Simulation summary

Crystal	Space group	Functional	Cell volume per atom [Å^3/atom]	experimental value
BiF₆KRb₂	Fm3̄m, No. 225	r2SCAN meta-GGA	21.4	volume 20.56 Å³/atom (diffraction)
Ge₂O₆Si	C2, No. 5	DFT (PBE)	14.0	-
Y2Rh2In	P4/mbm	r2SCAN meta-GGA	21.1	-
B2 AuYb	-	r2SCAN meta-GGA	22.6	volume 22.62 Å³/atom (diffraction)
BaNi₂O₈P₂	R3̄, No. 148	r2SCAN+U	12.0	volume 11.98 Å³/atom (173 K, diffraction)
Ba₂CuO₆Os	I4/mmm, No. 139	r2SCANh	13.2	-
BaIn₄La	Pmma, No. 51	r2SCAN meta-GGA	30.5	-
CaF₅La	I4₁md, No. 109	r2SCAN meta-GGA	13.0	-
Sr2PO3F3	P1	r2SCAN meta-GGA	14.0	-
EuH₆MgTc	F4̄3m, No. 216	r2SCAN meta-GGA	9.8	-
BiCs₂Na	Fm3̄m, No. 225	r2SCAN+rVV10	47.8	-
Ti2BO4	Fd-3m	DFT (PBE)	8.8	-
Tl2CuCrBr6	Fm-3m	r2SCAN+U	27.5	-
CrInSe₂	P6₃/mmc, No. 194	r2SCAN meta-GGA	22.7	-
YTh2SiN5	P4/ncc	r2SCAN meta-GGA	14.3	-
LiLuF4	I41/a	DFT (PBE)	11.9	-